Simulation summary

Q: What does LDA give for ferruccite (sodium tetrafluoroborate)?
A: The mean atomic volume is 10.6 Å^3/atom.
Experimentally, it has a volume of 12.11 Å³/atom (diffraction).

Q: What does rVV10 give for arsenic trisulfide in C2/m?
A: The mean atomic volume is 22.3 Å^3/atom.
In experiments on As2S3 (P21/c), the volume is 23.14 Å³/atom (diffraction).